Simulation summary

SrCa2MgAu4 (space group R-3m), Cu substituting for Mg, 1 in 4 / DFT-r2SCAN / lattice parameter a 5.000 Å / c lattice constant 26.34 Å / mean dopant–neighbour distance over the 8 closest atoms 3.027 Å / relative change in volume per atom 0.135 %
La5Pt2Sn (space group Fmmm, No. 69), Y_La (3-fold site), 1 out of 20 / DFT-r2SCAN / lattice parameter a 11.71 Å / b-axis lattice constant 11.63 Å / c lattice constant 13.97 Å / mean dopant–neighbour distance over the 3 closest atoms 3.013 Å / relative change in volume per atom -0.574 %
InAl4As2Sb3 (space group R3m), S substituting for As (site 1 of 2), 12.5% S / DFT-r2SCAN / lattice parameter a 4.294 Å / c lattice constant 52.26 Å / mean dopant–neighbour distance over the 4 closest atoms 2.548 Å / relative change in volume per atom 0.080 %
ScAg2ZnF7 (space group Imm2, No. 44), Cd_Zn, 1 out of 4 / DFT-PBEsol / lattice parameter a 7.498 Å / b-axis lattice constant 10.76 Å / c lattice constant 7.766 Å / mean dopant–neighbour distance over the 6 closest atoms 2.199 Å / relative change in volume per atom 2.104 %
Ir3Co5 (space group I4/mmm), Cu substituting for Co (next to 8 Co and 4 Ir), 1 in 20 / DFT-r2SCAN / lattice parameter a 5.269 Å / c lattice constant 7.224 Å / mean dopant–neighbour distance over the 12 closest atoms 2.636 Å / relative change in volume per atom 0.195 %
ZnSbI (space group C2/c, No. 15), In_Zn, 1 out of 10 / r2SCAN+D3(BJ) (remark: doubtful: the k-mesh, or the interpolation on it, may be too coarse) / lattice parameter a 4.694 Å / c lattice constant 4.191 Å
RuCo2PtAl4 (space group P4/mmm, No. 123) / DFT-PBEsol / lattice parameter a 5.783 Å / c lattice constant 3.006 Å / theoretical density 8.622 g/cm³ / average distance from each atom to its closest neighbor 2.515 Å / average distance d_avg from Pt to the 8 nearest atoms 2.582 Å
luzonite Cu3AsS4 / DFT-r2SCAN / lattice parameter a 5.260 Å / c lattice constant 10.47 Å; vs lab value: a = 5.289 Å
Sn4Si3Ge5 (space group P3m1) / DFT-r2SCAN / lattice parameter a 4.191 Å / c lattice constant 20.51 Å
spinel Mg2VO4, Si_Mg, 1 out of 8 / DFT-PBEsol / lattice parameter a 8.283 Å / mean dopant–neighbour distance over the 6 closest atoms 1.826 Å / relative change in volume per atom -1.583 %
Ti4SnSiN2 (space group P-6m2), As substituting for N, 1 in 8 / DFT-r2SCAN / lattice parameter a 3.130 Å / c lattice constant 13.14 Å / mean dopant–neighbour distance over the 6 closest atoms 2.357 Å / relative change in volume per atom 4.951 %
EuLaI4 (space group C2/c) / DFT-PBEsol / lattice parameter a 10.04 Å / b-axis lattice constant 14.48 Å / c lattice constant 7.449 Å; vs lab value: b = 14.791 Å (single crystal, 293 K, single-crystal X-ray diffraction, on the paper's own axes)